## Ag2TcI6 (R-3), sheet, 1 layer
r²SCAN results
remark: doubtful: it includes the strain energy of another functional's geometry
formation energy: -0.29 eV per atom

## MoNi8 (I4/mmm), neutral H interstitial, 27-atom cell, Mo-rich
HSE results
remark: doubtful: it includes the strain energy of another functional's geometry
formation energy: -0.23 eV

## Hf2S3Te (C2/m), sheet, 2 layers
r²SCAN results
ionization energy: 5.16 eV

## rhombohedral CdHgTe5Zn3 (R3m)
r2SCAN+D4 results
electron effective mass: 0.08 electron masses

## orthorhombic YTaO4 (yttrium tantalate) (Pmn2_1), (100) face, 7.1 Å thin film
HSE results
theoretical band gap: 4.82 eV
experiment: YTaO4 (P2/c): optical gap 5.1 eV (at an unstated temperature, from absorption and luminescence, on a powder)

## RuNiSi, (001) film, about 10 Å thick (on the ordered crystal's own axes), with Ir for the outermost Ni
optB88-vdW results
work function: 5.14 eV

## orthorhombic Mg2Rh(110) surface (Cmcm), 12.4 Å thin film
HISS results
work function: 3.16 eV

## orthorhombic AsBiCa2O6 (Cmc2_1)
DD-PBE0 results
theoretical widest gap near the Fermi level: 5.547 eV
theoretical gap between filled and empty levels: 5.547 eV

## tetragonal Ir2LaScTi (I-4m2)
r²SCAN results
density of states within about 0.2 eV of the Fermi level: 0.906 states/eV per atom

## NiAs-type AlP (P63/mmc), Sn substituting for P, 1 in 18
HSE results
remark: doubtful: it includes the strain energy of another functional's geometry
substitution energy: 2.43 eV

## 15R-silicon carbide
HISS results
theoretical widest gap near the Fermi level: 3.409 eV
theoretical gap between filled and empty levels: 3.409 eV
experiment: band gap 2.9 eV (15R, 300 K)

## tetragonal AsBaBiCu (P4/nmm), neutral As-on-Cu antisite (As_Cu), 32-atom cell, chemical potentials of the pure elements
GGA-PBEsol results
formation energy: 0.54 eV

## GaAlSbAs (P1)
HSE results
theoretical band gap: 0.83 eV

## tetragonal AlCu2Te4Zn (I-42m), neutral Al vacancy (V_Al), 32-atom cell, chemical potentials of the pure elements
MACE-MPA-0 (machine-learned potential) results
formation energy: 2.79 eV

## trigonal NbTa3W8 (P3m1), neutral W vacancy (V_W) (site 2 of 8), 36-atom cell, chemical potentials of the pure elements
SevenNet-0 (machine-learned potential) results
formation energy: 3.45 eV

## tetragonal Ag4Te4Ti (I-42m)
r²SCAN results
median energy of the optical transitions: 3.063 eV

## tetragonal AsAuSr(110) surface (I4_1md), 6.2 Å thin film
HSE results
remark: doubtful: it includes the strain energy of another functional's geometry
surface energy: 0.57 J/m²

## rhombohedral BaGe2Ni (R-3m)
BEEF-vdW results
density of states within about 0.2 eV of the Fermi level: 0.428 states/eV per atom
mean Fermi velocity: 5.221 10⁵ m/s

## trigonal Na2TiF6 (sodium hexafluorotitanate) (P-31m)
r²SCAN results
lattice constant a: 5.353 Å
lattice constant c: 4.619 Å

## monoclinic Au2Ga4Sr3(001) surface (C2/m), 16.9 Å thin film
GGA-PBEsol results
density of states within about 0.2 eV of the Fermi level: 0.523 states/eV per atom

## hexagonal CaINSr (P-6m2), neutral Sr vacancy (V_Sr), supercell of 32 atoms
HSE results
theoretical widest gap near the Fermi level: 1.545 eV
theoretical gap between filled and empty levels: 0.034 eV
net spin moment of the cell: 2 μB
largest spin moment on one atom: 0.439 μB

## monoclinic H4K4Mo5O23Se2 (C2), N at the O position (N_O) (site 1 of 24), 1-in-46 replacement
LDA results
net spin moment of the cell: 1 μB
largest spin moment on one atom: 0.792 μB

## orthorhombic Cu5Zn6(001) surface (Immm), 11.3 Å thin film
r²SCAN results
surface energy: 1.29 J/m²

## Ca4GeS5, (100)-oriented slab, with a thickness of about 9 Å, orientation given in the ordered crystal's own axes
BLYP results
electron affinity: 1.80 eV

## Ga7AlN5As3 (P1), P substituting for N (site 3 of 5), 1 in 10
GGA-PBEsol results
remark: doubtful: it relaxed to a cell whose proportions differ from the given one's by over 8%
density of states within about 0.4 eV of the Fermi level: 0.097 states/eV per atom

## trigonal C4HfSi2Ta(11-20) surface (P3m1), 4.9 Å thin film
HSE results
remark: doubtful: it includes the strain energy of another functional's geometry
surface energy: 1.97 J/m²

## tetragonal Fe5Ir4(110) surface (I4/mmm), 11.0 Å thin film
GGA-PBEsol results
density of states within about 0.2 eV of the Fermi level: 1.419 states/eV per atom
spin polarisation near the Fermi level: -5.98 %
largest spin moment on one atom: 2.651 μB

## MoRu6, (001) film, about 12 Å thick ({210} on the underlying cubic axes), with Fe for the outermost Ru
N12 results
work function: 3.91 eV

## triclinic AuS2Sb (P-1), neutral Sb vacancy (V_Sb), supercell of 32 atoms
rVV10 results
net spin moment of the cell: 1 μB
largest spin moment on one atom: 0.224 μB

## InGaS2Se (Cm), (010) surface, 5.7 Å film
r²SCAN results
surface energy: 0.44 J/m²

## MgMnC2O6 (R-3), neutral C vacancy, 40-atom cell
r²SCAN results
theoretical widest gap near the Fermi level: 1.603 eV
theoretical gap between filled and empty levels: 0.000 eV

## NbSe3 (P21/m)
LDA results
density of states within about 0.4 eV of the Fermi level: 0.344 states/eV per atom